DFT results

Within r²SCAN, Fe3Co4Ga (P4/mmm) is found to have a maximum local magnetic moment of 3.07 μB, a magnetization of 1.90 T, an absolute value of the spin polarization at E_F of 80 % and a lowest energy among non-FM spin configurations, referenced to FM of 241 meV per magnetic atom. Within r²SCAN, Gd3CuO6 (P-1) is found to have a maximum local magnetic moment of 6.85 μB, a magnetization of 0.00 T and a lowest energy among non-FM spin configurations, referenced to FM of -4 meV per magnetic atom. Within r²SCAN, FeSi-type RuSi (P213) is found to have a B_0 of 222 GPa. Within HSE06, Hg2Ge2AsP3 (C2) is found to have a calculated energy band gap of 0.49 eV. RbNaPbO3 (C2/c) was studied in HSEsol, where its E_form equals -1.25 eV atom⁻¹. Within r²SCAN, α-Ta5Si3 (I4/mcm) is found to have a ρλ of 17.7 10⁻¹⁶ Ω m², a ρ_0λ along the optimal transport axis of 16.9 10⁻¹⁶ Ω m², a resistivity scaling figure of merit ρ_0 × λ (worst axis) of 18.1 10⁻¹⁶ Ω m² and a charge-current spin polarization P_j (majority spin positive) of 0.00 %. Within the relaxation of a second structure type (r2SCAN+rVV10), Al2SiTe (I-42d) is found to have a ΔE_g (DFT) for the transition to the α-NaFeO2-type phase of -1.23 eV and a relative volume change on going to the α-NaFeO2-type phase of -21.5 %. ordered Hf0.75Zr0.25N (Pm-3m) was studied in the RPA on the rivals' mixture (on r2SCAN's orbitals), where its energy above the mixture of competing phases (RPA) equals 47 meV atom⁻¹. Li2HfTeO6(2-1-16) (R3) was studied in r²SCAN, where its surface energy σ equals 1.53 J/m^2. Within r²SCAN, NaInSn2(001) (P212121) is found to have a surface energy σ of 0.42 J/m^2. Ca2PbSiN4 (I-42m) was studied in r²SCAN, where its net magnetic moment μ equals 0.00 μB per atom. Within HSE06, Sr2BeO3 (Cmce) is found to have a calculated energy band gap of 5.50 eV. Within r²SCAN, Co5Al6 (P-3m1) is found to have a calculated energy band gap of 0.00 eV. Ta2Be (I4/mcm) was studied in r²SCAN, where its E_form equals -0.19 eV atom⁻¹. Within r²SCAN, stannite Cu2BeSnS4 is found to have a shear modulus of 37 GPa and an E-modulus of 97 GPa. Within r2SCAN+U, Li11Mn12(BO3)12 (P1) is found to have a shear modulus of 41 GPa and an E-modulus of 108 GPa. Within r²SCAN, orthorhombic SrH2 is found to have a shear modulus of 27 GPa and an E-modulus of 65 GPa. Mn2Ni (I4/mmm) was studied in r²SCAN, where its E_form equals -0.19 eV atom⁻¹. Within r2SCAN, quasi-harmonic to first order, Ga2SiO5 (Pnnm) is found to have a r²SCAN orientation-averaged coefficient of linear thermal expansion at 300 K of 7.5 ppm/K, a linear thermal expansivity α averaged from 300 K to 1000 K using the r2SCAN meta-GGA of 8.9 ppm/K, a r2SCAN Grüneisen parameter γ at 300 K of 1.27 and a constant-volume thermal pressure coefficient at 300 K from the r2SCAN functional of 3.04 MPa/K. Within r²SCAN, SiNCl (Pca21) is found to have an average volume per atom of 18.1 Å³ per atom. NaAu3O4 (Pm-3n) was studied in r²SCAN, where its E_form equals -0.48 eV atom⁻¹. Within r²SCAN, LaPu2O6 (Immm) is found to have an average volume per atom of 13.5 Å³ per atom. Within r2SCAN+rVV10, CaYBiSe4 (P2/m) is found to have a mass density of 5.47 g cm⁻³, an E_compound − E_competing phases of 26 meV atom⁻¹ and an atomisation energy per atom of 4.43 eV atom⁻¹. AgCuAl2Se4 (I-42m) was studied in HSE06, where its calculated energy band gap equals 1.76 eV. MgSc2S4 (Fd-3m) was studied in r²SCAN, where its net magnetic moment μ equals 0.00 μB per atom. Within HSE06, Zn2SnSiN4 (Pmn21) is found to have a calculated direct band gap of 2.59 eV, a mass density of 5.90 g cm⁻³ and an E_compound − E_competing phases of 34 meV atom⁻¹. CaSiTeO6 (P312) was studied in SCAN, where its net magnetic moment μ equals 0.00 μB per atom. Within r2SCAN+rVV10, SbTeSe (C2/m) is found to have a net magnetic moment μ of 0.00 μB per atom. Within r2SCAN+U, spinel MnFe2O4(100) (Fd-3m) is found to have a surface energy σ of 1.29 J/m^2. NiSi2 (Fm-3m) was studied in r²SCAN, where its average volume per atom equals 13.0 Å³ per atom. Experimentally, it has a volume of 13.17 Å³/atom (diffraction). Fe3Al2Si4 (Cmcm) (element: Fe) was studied in r2SCAN, contact part, where its B_hf at Fe (Fermi contact term) equals 0.00 T. Within a photovoltaic cell's simulation (drift-diffusion, with HSE06's gap and AMSET on r2SCAN's bands), Ba2AgInP2F2 (P-4m2) (light: 1069, lifetime: 1, gap: HSE06, bands: semilocal) is found to have a PCE under a 1069 nm laser of 13.1 %, a PV cell open circuit voltage under laser light (λ = 1069 nm) of 0.50 V, a J_sc/P_in (1069 nm laser) of 438 mA/W and a fill factor under 1069 nm laser illumination of 60 %.